First-principles data

Crystal	Space group	System	Theory	Remark	Result	lab value
AlIn3N3Sb	Pm	-	vdW-DF2	doubtful: it includes the strain energy of another functional's geometry	ΔE_f -0.1 eV atom⁻¹	-
NaTlO (sodium thallium oxide)	P63mc	+0.5% (0001) biaxial strain	PBE0@PBE	-	computed bandgap 2.4 eV	-
Ni4SiGe3	Pm	-2.4% biaxial strain in the (100) plane	PBEsol	-	average volume per atom 13 Å^3/atom	-
Si2Bi3PO14	P1	-	PBEsol	-	ΔE_f -1.5 eV atom⁻¹	-
CuAlI4	-	sheet, +0.5% biaxial strain in its plane	PBE+D3(BJ)	-	lowest zone-center optical phonon frequency (negative if imaginary) -75.25 cm^-1	-
WPO5	Pnma	under uniaxial strain of +2% in the [010] direction	PBEsol	-	longest O–X distance (X = first-shell neighbor) 1.863 Å; average strain perpendicular to the loading direction -0.682 %	-
MgZn2-type Os2Zr	-	-	WC	-	near-Fermi-level density of states (DOS, window half-width ≈ 0.4 eV) 0.909 states/eV per atom	-
HfSSe	P3m1	(0001) plane strained biaxially by +3%, remaining dimensions unchanged	LDA	-	computed smallest valence-to-conduction band gap at the same k-point 1.370 eV	-
MoWS3Se	P3m1	under 2 GPa	PBE0@PBE	-	computed smallest valence-to-conduction band gap at the same k-point 3.011 eV	-
VCrCl6 (vanadium chromium chloride)	-	free-standing 2D crystal, uniaxially strained in-plane by +1%, normal to a shortest lattice vector, remaining dimensions unchanged	PBEsol	doubtful: the cells may differ in a second way, such as a distortion that only some of them made, so their differences needn't come from the stated change	energy difference ΔE with respect to the unstrained lattice -0.829 meV/atom; in-plane uniaxial stress (+ tensile, − compressive) 0.154 N/m	-
Al3Fe intermetallic	Pm-3m	-1.2% (110) biaxial strain	PET-OMAD-S (machine-learned potential)	-	average volume per atom 13 Å^3/atom	-
PdNi intermetallic	Pm-3m	-	MEAM (force field)	-	average volume per atom 13 Å^3/atom	-
alpha-cristobalite-like CO2	P41212	-	r2SCAN	-	ΔE_f -0.9 eV atom⁻¹	-
GeSe	-	sheet, +1.2% uniaxial strain along a shortest lattice vector	PBEsol	-	energy difference ΔE with respect to the unstrained lattice 0.668 meV/atom; in-plane uniaxial stress (+ tensile, − compressive) 0.524 N/m	-
CrMnV2O7	C2	-	SevenNet-l3i5 (machine-learned potential)	without LO-TO splitting	highest phonon wavenumber at q = 0 (without LO–TO splitting) 741 cm^-1	-
Hf3ZrS5Se3	Pm	+1.5% uniaxial strain along [100]	HSE06	-	computed bandgap 1.2 eV	-
Fe2C	Pnnm	+3% biaxial strain in the (100) plane	WC	-	near-Fermi-level density of states (DOS, window half-width ≈ 0.2 eV) 0.807 states/eV per atom; spin polarization near the Fermi level -55.17 %; largest on-site spin moment 1.668 Bohr magnetons	-
silica	I41/amd	+4.5% (100) biaxial strain	BKS (force field)	-	average volume per atom 9 Å^3/atom	unstrained SiO2 (P3121): volume 12.56 Å³/atom (diffraction)
AlB2P3	P3m1	-	rev-vdW-DF2	doubtful: the average over energy may be far from the value at the Fermi level itself, and can even change the other way	near-Fermi-level density of states (DOS, window half-width ≈ 0.4 eV) 0.206 states/eV per atom	-
MgCoCr4O8 (magnesium cobalt chromium oxide)	F-43m	-	PBE+U	-	magnetic moment per atom 0.6 Bohr magnetons per atom	-
CuTaS3 (copper tantalum sulfide)	Amm2	-	PBEsol	-	ΔE_f -0.5 eV atom⁻¹	-
B1 aluminum nitride	-	-	PBEsol	-	B_0 264 GPa	bulk modulus 221 GPa (rocksalt)
HfSi5N8	Pm	-	PET-MAD-S 1.6 (machine-learned potential)	-	ΔE_f -1.3 eV atom⁻¹	-
SrTiO2 (strontium titanium oxide)	R3m	-	r2SCAN	-	crystal density 4.218 g/cm3; avg. NN distance r_NN 2.045 Å; length of lattice vector a 3.536 Å; unit-cell edge length c 18.27 Å; average distance from the Ti site to its 4 nearest neighbors 2.003 Å	-